Simulation summary

Compound  Symmetry  Case  Functional  Remark  Result  experimental value
K₂PdSe₂  #71  -  PBEsol+DMFT  -  maximum PM-phase persistent d-shell moment 0.000 μ_B; max. instantaneous d moment 0.771 μ_B  -
WSTe  #164  -  r²SCAN+rVV10  without LO-TO splitting  maximum zone-center phonon frequency (no LO-TO splitting) 364 cm^-1  -
ScAg₃As₂O₈  #12  pressure: 2 GPa  SevenNet-0 (machine-learned potential)  without LO-TO splitting  maximum zone-center phonon frequency (no LO-TO splitting) 817 cm^-1  -
MgZn₂O₃  #164  -  HSE06 hybrid DFT  -  calculated energy band gap 3.70 eV  MgZn2O3 (alloy, P63mc): band gap = 3.99 eV (film, optical transmission)
Na₆OTe₂  #164  -  r²SCAN+D3(BJ)-ATM  -  lowest zone-centre optic mode frequency (negative when imaginary) 47.15 cm^-1; one-third of the trace of the high-frequency dielectric tensor 4.329; directionally averaged long-wavelength refractive index 2.081; birefringence (n_e − n_o) 0.046  -
BaSr₂La  #123  -  PET-OMAD-S (machine-learned potential)  doubtful: it relaxed to a cell whose proportions differ from the given one's by over 8%  compression modulus 13 GPa  -
Re2MoS5Se  Cm  -  rVV10  -  lowest zone-centre optic mode frequency (negative when imaginary) 89.76 cm^-1  -
Ti₂TaIr  #131  -  DFT (PBEsol)  -  average volume per atom 15.7 Å³/atom  -
ZrRhPdPt  Pmmm  -  r²SCAN+SOC  -  electronic density of states near the Fermi level (within about 0.2 eV) 0.743 states/eV per atom; mean Fermi velocity ⟨v_F⟩ 3.350 10⁵ m/s  -
Mg2CdHgSe4  Pm  +0.5% biaxial strain in the (100) plane  MACE-MPA-0 (machine-learned potential)  -  average volume per atom 30.4 Å³/atom  -
YNbO₄  #13  -2.4% axial strain in the [100] direction  HSE06 hybrid DFT  without LO-TO splitting  maximum zone-center phonon frequency (no LO-TO splitting) 836 cm^-1  unstrained YNbO4 (M fergusonite (monoclinic), C2/c): highest zone-centre phonon = 832 cm⁻¹ (Raman-active modes only, Raman spectroscopy)
rhombohedral Ni₃C  -  biaxially strained by +2% in the (10-10) plane, cell otherwise fixed  SG4  -  electronic density of states near the Fermi level (within about 0.2 eV) 0.670 states/eV per atom; strain-induced change in total energy 10.80 meV per atom; mean in-plane stress (negative in compression) 8.696 GPa  -
Zr₂CoSi₂  #12  +1.6% axial strain in the [010] direction  HISS  -  electronic density of states near the Fermi level (within about 0.2 eV) 0.401 states/eV per atom; strain-induced change in total energy 2.955 meV per atom; σ_uniaxial (tensile > 0) 3.885 GPa  -
VCrPt4  Pmmm  +1.5% uniaxial strain along [010]  DFT (PBEsol)  -  average volume per atom 14.0 Å³/atom  -
SrLaAu2P2  P-3m1  -  vdW-DF3-opt2  -  ΔE_f -1.00 eV per atom  -
AlSiCN  #156  under biaxial strain of +2.4% in the (0001) plane  DFT (PBEsol)  -  strain-induced change in total energy 18.56 meV per atom; mean in-plane stress (negative in compression) 11.48 GPa  -
HgZn₄Se₂Te₃  #160  -  PET-OMat-S+D3(BJ) (machine-learned potential)  -  average volume per atom 27.2 Å³/atom  -
Ba₄SrN₂S₂  #12  -  r²SCAN+SOC  -  average volume per atom 29.0 Å³/atom  -
Pb₂Cd₂S₃Te  #8  +1.6% axial strain in the [010] direction  PET-MAD-S 1.6 (machine-learned potential)  doubtful: the cells may differ in a second way, such as a distortion that only some of them made, so their differences needn't come from the stated change  average volume per atom 25.6 Å³/atom  -
BeAlGaTe₃Se  #1  -  PET-OMAD-S (machine-learned potential)  -  arithmetic mean of the Voigt and Reuss shear moduli 25.09 GPa; E_Hill 61.79 GPa; highest zone-center phonon frequency of the computed cell 472.7 cm^-1; energy of mixing ΔE_mix (reference states: BeAl₂Te₃Se and BeGa₂Te₃Se, both in space group P1) 0.635 meV per atom; Poisson's ratio (Voigt–Reuss–Hill average) 0.232; longitudinal wave speed c_L in a polycrystal 3.755 km/s  -
NiSc  #221  -  PET-OMAD-S (machine-learned potential)  -  average volume per atom 15.2 Å³/atom  volume = 15.94 Å³/atom (diffraction)
Mg₂ZnCd₃Se₃Te₃  #8  -  DFT-LDA  -  m_h* (harmonic average over directions) 0.173 m_e  -
Li2BaMg2Si2  R-3m  -  DFT (PBEsol)  -  electronic density of states near the Fermi level (within about 0.2 eV) 0.136 states/eV per atom  -
ordered Si₁.₅Sn₀.₅C  #8  -  optPBE-vdW  -  electronic density of states near the Fermi level (within about 0.4 eV) 0.081 states/eV per atom  -